Crystal & Space group & Case & Functional & Remark & Result & experiment \\
\hline
Sr$_{2}$MgGa$_{2}$As$_{4}$ & No. 12 & - & MS-PBEl & - & density of states within about 0.2 eV of the Fermi level 0.106 states/eV per atom & - \\
Cu2CrSiSe4 & I-42m & - & MS-B86bl & - & density of states within about 0.2 eV of the Fermi level 0.141 states/eV per atom; spin polarisation near the Fermi level 99.99 %; largest spin moment on one atom 3.778 μB & - \\
FeIr$_{7}$ & No. 225 & - & MACE-MPA-0 (machine-learned potential) & not the ground state & longitudinal speed of sound in a polycrystal 5.681 km/s; transverse speed of sound in a polycrystal 3.237 km/s; elastic Debye temperature 441.9 K & - \\
TiSnTaSe$_{6}$ & No. 156 & - & HISS & - & density of states within about 0.2 eV of the Fermi level 0.247 states/eV per atom & - \\
TiCo$_{2}$Al$_{5}$ & No. 139 & - & EAM (force field) & doubtful: it relaxed to a cell whose proportions differ from the given one's by over 8% & volume 15.3 Å³ per atom & - \\
BaCu$_{2}$SiSe$_{4}$ & No. 23 & +0.8% uniaxial strain along [100] & r2SCAN & - & volume 25.5 Å³ per atom & - \\
TiRuAl2 & F-43m & +2.25% biaxial strain in the (111) plane, other dimensions held & PBEsol & doubtful: the gap is so narrow that the bands may be inverted & mean electron effective mass 0.37 electron masses & - \\
NbSn & No. 139 & - & PBEsol & - & density of states within about 0.2 eV of the Fermi level 0.746 states/eV per atom; mean Fermi velocity 3.630 10⁵ m/s & - \\
XA-type Fe$_{2}$CoSi & - & - & PBEsol & - & net magnetic moment 1.22 μB per atom & saturation moment per atom 1.22 μB (polycrystal, 5 K, SQUID magnetometry at 5 T) \\
In2GaBP4 & Amm2 & - & HSE06 & - & density 4.455 g/cm³; mean distance to the nearest neighbour 2.232 Å; lattice constant a 7.732 Å; lattice constant b 7.625 Å; lattice constant c 10.98 Å & - \\
YPdAs$_{2}$ & No. 129 & - & PBEsol & - & formation energy -0.94 eV per atom & - \\
ZrTiMo$_{2}$Si$_{2}$ & No. 31 & - & r2SCAN & - & density 6.690 g/cm³; mean distance to the nearest neighbour 2.561 Å; lattice constant a 3.437 Å; lattice constant b 6.873 Å; lattice constant c 8.136 Å; mean distance from the Ti site to its 9 nearest neighbours 2.829 Å & - \\
WNi$_{2}$ & No. 139 & on the lattice of NbNi2 & PET-OMat-S (machine-learned potential) & - & elastic constant C11 175.2 GPa; elastic constant C12 233.2 GPa; elastic constant C13 134.3 GPa; elastic constant C33 349.0 GPa; elastic constant C44 90.95 GPa & - \\
scandium(III) chloride & No. 59 & - & optPBE-vdW & - & volume 26.1 Å³ per atom & ScCl3 (R-3): volume 26.11 Å³/atom (293 K, diffraction) \\
Ti$_{5}$V$_{2}$ & No. 139 & - & PBEsol & - & volume 15.6 Å³ per atom & - \\
CoNi3Si4 & R3 & +3% biaxial strain in the (11-20) plane, other dimensions held & r2SCAN & - & mean distance to the nearest neighbour 2.362 Å; shortest distance from Co to its first shell of neighbours 2.344 Å; longest distance from Co to its first shell of neighbours 2.470 Å & - \\
Hf$_{3}$Sn$_{2}$ & No. 127 & - & optB86b-vdW & - & formation energy -0.35 eV per atom & - \\
Sc$_{2}$RhCoGa$_{4}$ & No. 38 & - & r2SCAN & - & volume 15.9 Å³ per atom & - \\
MnRu$_{2}$Ga & No. 166 & +1.5% biaxial strain in the (10-10) plane & HSE06 & - & volume 13.7 Å³ per atom & - \\
Sc$_{3}$IrGaAl$_{2}$SnGe & No. 46 & - & PBEsol & - & volume 18.1 Å³ per atom & - \\
cubic perovskite PbMoO3 & Pm-3m & - & WC & doubtful: it includes the strain energy of another functional's geometry & formation energy -1.62 eV per atom & - \\
InGa$_{7}$Te$_{3}$Se$_{5}$ & No. 156 & +1.5% biaxial strain in the (0001) plane & GW (G0W0 from r2SCAN) & - & theoretical band gap 1.09 eV & - \\
LaScSi & No. 139 & - & PBEsol & - & formation energy -0.64 eV per atom & - \\
C$_{2}$H$_{7}$NS & No. 9 & at 1.5 GPa & r2SCAN+D3(BJ) & - & mean electron effective mass 1.31 electron masses & - \\
Nb3WSi2C6 & P3m1 & +3% shear strain between [11-20] and [0001] & r2SCAN & - & energy relative to the unstrained cell 1.717 meV/atom; shear stress 1.470 GPa & - \\
Nb$_{4}$W$_{2}$CoNi & No. 166 & +2% biaxial strain in the (0001) plane & MACE-MPA-0 (machine-learned potential) & - & energy relative to the unstrained cell 11.38 meV/atom; mean in-plane stress, positive in tension 5.673 GPa & - \\
Cu$_{2}$Sb$_{2}$O$_{2}$SSe & No. 99 & - & SCAN0 & - & theoretical smallest direct gap 2.239 eV & - \\
ZrCoGe$_{2}$ & No. 129 & - & HSE06 & - & theoretical band gap 0.00 eV & - \\
NbCo2Pt & Fm-3m & - & AM05+SOC & - & net magnetic moment 0.21 μB per atom & - \\
K$_{2}$NaUCl$_{6}$ & No. 225 & - & CAM-B3LYP & - & largest spin moment on one atom 2.912 μB & - \\
Cs$_{2}$NiBr$_{5}$ & No. 123 & - & HSE06 & - & bulk modulus 10 GPa & - \\
gamma′-tetracobalt nitride & - & - & PBEsol & - & volume 9.9 Å³ per atom & - \\